Simulation summary

LaBiAl2O6 (space group I-42m) by HSE06@PBE => theoretical bandgap energy 3.9 eV
cubic Pd (space group Fm3̄m, #225) by DFT-LDA => crystal density 12.48 g cm⁻³, mean distance to the closest neighbouring atom 2.715 angstrom, length of lattice vector a 3.840 angstrom, mean distance d_avg of the 12 nearest atoms from the Pd site 2.715 angstrom; vs lab value: density = 12.02 g/cm³ (wrought metal), a = 3.89 Å (cubic)
HfSnGe4Si2O16 (space group C2/m), +4.5% shear strain between [001] and [010] by GGA-PBEsol => mean distance to the closest neighbouring atom 1.859 angstrom, minimum distance from Si to its nearest neighbors 1.781 angstrom, longest Si–X distance (X = first-shell neighbor) 1.857 angstrom
hexagonal-diamond Ge (space group P6₃/mmc, #194), under biaxial strain of +3.6% in the (0001) plane, other dimensions fixed by rev-vdW-DF2 (remark: without LO-TO splitting) => highest Γ-point phonon frequency 267 cm⁻¹; vs lab value: unstrained Ge (4-layer polytype, P63/mmc): highest zone-centre phonon = 299 cm⁻¹ (powder, Raman)
hexagonal Ba₅Bi₃ (space group P6₃/mcm, #193) by WC (remark: doubtful) => electronic DOS in a window of about ±0.4 eV centered on the Fermi energy 0.373 states/eV per atom
orthorhombic ordered AlAs₀.₁₂₅P₀.₁₂₅Sb₀.₇₅ (space group Amm2, #38), under +5.4% shear between [001] and [100] by GGA-PBEsol => theoretical bandgap energy 0.6 eV
monoclinic ordered W₀.₅Mo₀.₅O₃ (space group P2₁/m, #11), (001) plane strained biaxially by -1% by rev-vdW-DF2 => elastic strain energy 2.590 meV atom⁻¹, average in-plane stress (tensile positive) -3.182 GPa
tetragonal GeScGaS₄ (space group I4̄m2, #119) by GGA-PBE => volume per atom 20 Å^3/atom